YZr<sub>4</sub>N<sub>4</sub> (space group C2/m) | r2SCAN+rVV10 | atomic volume 13.9 Å3/atom
HgBiSb (space group C2/m) | r2SCAN+rVV10 | atomic volume 30.3 Å3/atom
AgCu2SbS4 (space group I-42m) | DFT-r2SCAN | bulk modulus B 69 GPa
La<sub>2</sub>ZnTiO<sub>6</sub> (space group P2<sub>1</sub>/c), (010) slab | DFT-r2SCAN | surface energy γ 1.15 J/m²
Tl<sub>2</sub>Mn<sub>3</sub>F<sub>8</sub> (space group C2/m) | r2SCAN+U | calculated band gap 3.12 eV
Sr<sub>3</sub>TeO<sub>6</sub> (space group R-3) | DFT-r2SCAN | atomic volume 15.0 Å3/atom [experiment: Sr3TeO6 (P-1): volume = 14.36 Å³/atom (296 K, diffraction)]
HfTeO5 (space group C2/c) | r2SCAN, averaged at 300 K, over all directions | mean hole effective mass m<sub>h</sub>* 2.08 m_e
B2 TiFe, (210) slab, no spin | DFT-r2SCAN | workfunction 3.95 eV
Zr<sub>8</sub>N<sub>7</sub> (space group C2/m) | DFT-r2SCAN | bulk modulus B 237 GPa
layered perovskite Sr<sub>2</sub>RuO<sub>4</sub> | DFT-r2SCAN | elongation of the Wulff shape 1 | degree of flatness of the equilibrium particle shape 1.17 | fraction of the Wulff shape covered by the predominant {hkl} family 40 % | Wulff-shape surface energy Σγ_hkl A<sub>hkl</sub>/ΣA_hkl 0.932 J/m² | formation energy of a 5-nanometer particle -2.241 eV/atom
S2I2O11 (space group P21/c) | r2SCAN+rVV10 | bulk modulus B 29 GPa
Ba<sub>24</sub>FeZr<sub>5</sub>O<sub>36</sub> (space group P1) | DFT-r2SCAN | formation energy -3.00 eV/atom
BaSn2O5 (space group Pnma) | DFT-HSE06 | atomic volume 14.9 Å3/atom
GdNi<sub>2</sub>Sn (space group Pmma) | DFT-r2SCAN (remark: the magnetic order is undecided) | maximum on-site magnetic moment 7.03 μ_B | μ_0M_s 1.15 T | absolute DOS spin polarization at E<sub>F</sub> 8 % | ferromagnetic stabilization energy relative to the lowest competing magnetic order 4 meV per magnetic atom
C15 NdIr<sub>2</sub>, (311) slab | DFT-r2SCAN | workfunction 3.72 eV
Zn<sub>2</sub>SnGeAs<sub>4</sub> (space group I-4), Sb<sub>Ge</sub> defect | a hydrogen-like model (on r2SCAN's band mass) (remark: a hydrogen-like estimate) | E<sub>C</sub> − E<sub>D</sub> (HSE06) 0.00 eV | HSE06 trap depth of the deepest defect level, relative to the nearest band edge 0.00 eV
K3BiO3 (space group I-43m), (100) surface | band alignment (HSE06, as a correction to r2SCAN+rVV10) | height of the HSE06 conduction band edge above the water reduction level at pH 7 3.87 eV | band-edge overpotential for oxygen evolution χ(O₂) at pH 7 (HSE06) -1.02 eV | minimum HSE06 band-edge margin of the lowest-energy surface for straddling the water redox potentials at neutral pH -1.02 eV
Ti3Si (space group Cmcm) | DFT-PBEsol | G-modulus 56 GPa | tensile modulus 148 GPa
CuCd2InSe4 (space group Cm) | the study of doping limits (r2SCAN+rVV10, against HSE06's band edges) | n-type doping limit below the conduction band minimum -0.24 eV | p-type doping limit above the VBM 0.29 eV
Ni<sub>2</sub>Ga<sub>3</sub> (space group P-3m1), (0001) slab, slab: large | BEEF-vdW, on RPBE's structures | energy of adsorption E<sub>ad</sub> of hydrogen at the BEEF-vdW level 0.06 eV | ΔE_CO* (BEEF-vdW) -0.68 eV | difference in adsorption energies (H minus CO) at the BEEF-vdW level 0.75 eV
LiNbN<sub>2</sub> (space group Pnma) | DFT-r2SCAN | bulk modulus B 119 GPa
SrNi4O8 (space group R-3m) | r2SCAN+U+rVV10 | maximum on-site magnetic moment 1.68 μ_B | μ_0M_s 0.00 T | ferromagnetic stabilization energy relative to the lowest competing magnetic order -3 meV per magnetic atom
Ca<sub>2</sub>PdSi (space group P2<sub>1</sub>/m), (10-1) slab | DFT-r2SCAN | workfunction 1.87 eV
HgCd<sub>2</sub>O<sub>3</sub> (space group R-3m), (10-14) slab | DFT-r2SCAN | IP 5.17 eV